- Sr3Ca3As4P2 [P-62m]: r2SCAN electron effective mass 0.23 m_e
- Pt5Au [P4/mmm], +2.4% biaxial strain in the (001) plane, other dimensions held: HSE06 calculated band gap 0.00 eV
- Sr2Ta2O7 [Cmcm]: HSE06 calculated band gap 4.46 eV [observed: band gap = 4.6 eV (powder)]
- CaNbOsGa [F-43m]: HSE06 calculated band gap 1.37 eV
- TaIr [Cmcm]: PET-OMat-S (machine-learned potential) volume 16.6 Å³/atom [observed: TaIr (Pmma): volume = 15.47 Å³/atom (diffraction)]
- MnHgCl2 [C2/m]: PBEsol+DMFT largest lasting moment of a d shell in the paramagnet 4.854 μB, largest instantaneous moment of a d shell 4.869 μB
- W2CuRh [Pmm2]: r²SCAN+SOC volume 14.2 Å³/atom
- Cs2Cd2SSe2 [C2/m], (100) biaxial strain, ε = +2%: r2SCAN volume 34.7 Å³/atom
- TiSe3 [P2_1/m]: r²SCAN+D3(BJ) highest zone-centre vibration of the computed cell 338.5 cm⁻¹
- L12 NiPt3 [Pm-3m]: r2SCAN formation energy -0.09 eV/atom
- ZnMoN2 [P63mc], +1% biaxial strain in the (10-10) plane: r²SCAN+rVV10 volume 10.6 Å³/atom
- Ta2NbW3C3 [P3m1]: r2SCAN density of states within about 0.2 eV of the Fermi level 0.319 states/eV per atom
- LaYO2 [R-3m], 3 GPa: r²SCANh volume 20.3 Å³/atom
- InGa2AlSb4 [Amm2]: HSE06 calculated band gap 0.72 eV
- ordered SnSe0.5S1.5 [R-3m], (0001) biaxial strain, ε = +1.2%: r2SCAN (remark: doubtful) mean electronic relative permittivity 6.815, long-wavelength refractive index (mean over directions) 2.611
- YInSe2 [R3m]: r2SCAN volume 28.8 Å³/atom
- ordered Ti0.25Zr0.75O2 [I-42m]: r2SCAN formation energy -3.62 eV/atom
- VMo4 [R-3m]: HISS density of states within about 0.2 eV of the Fermi level 0.386 states/eV per atom
- δ-HfN, uniaxial strain ε = +1.6% along [111]: LDA density of states within about 0.2 eV of the Fermi level 0.290 states/eV per atom, mean Fermi velocity 11.14 10⁵ m/s, energy relative to the unstrained cell 2.843 meV/atom, uniaxial stress, positive in tension 5.221 GPa
- Ta4Pt3 [P6/mmm]: PET-OMat-S (machine-learned potential) elastic constant C44 77.12 GPa, Poisson's ratio (Hill average) 0.277, longitudinal speed of sound in a polycrystal 4.663 km/s, transverse speed of sound in a polycrystal 2.591 km/s, elastic Debye temperature 333.8 K
- RbCu3TeSe [P3m1]: rev-vdW-DF2 hole mass (harmonic mean over directions) 0.535 m_e
- ZnAlSbS [R3m]: PBEsol (remark: without LO-TO splitting) highest zone-center phonon 408 cm-1
- Na4H2O2BrCl [Pm]: r²SCAN+D3(BJ)-ATM (remark: doubtful: it includes the strain energy of another functional's geometry) formation energy -1.70 eV/atom
- Mg2PbHgTe4 [P3m1]: LDA electron effective mass 0.14 m_e
- BCl [P4_2/nmc], 1.5 GPa: rVV10 lowest optical phonon at the zone centre (negative if imaginary) 24.99 cm⁻¹
- Co2AlSi [Fm-3m], (110) biaxial strain, ε = -0.8%: LDA magnetic moment 0.22 μB/atom
- In6P2As3Sb [P3m1]: MS1 formation energy -0.19 eV/atom
- LaCuZn2Al [Imm2]: HSE12s density of states within about 0.2 eV of the Fermi level 0.631 states/eV per atom
- AuGaO2 [R-3m], 10 GPa: r²SCAN-L volume 11.6 Å³/atom
- LaRu2Si2N [I4/mmm], -1.5% uniaxial strain along [110]: PBEsol volume 15.7 Å³/atom
- MgLa2O4 [Imma]: r2SCAN calculated smallest direct gap 3.661 eV
- BaYPd2Ga2 [P-3m1]: PET-MAD-S 1.6 (machine-learned potential) bulk modulus 63 GPa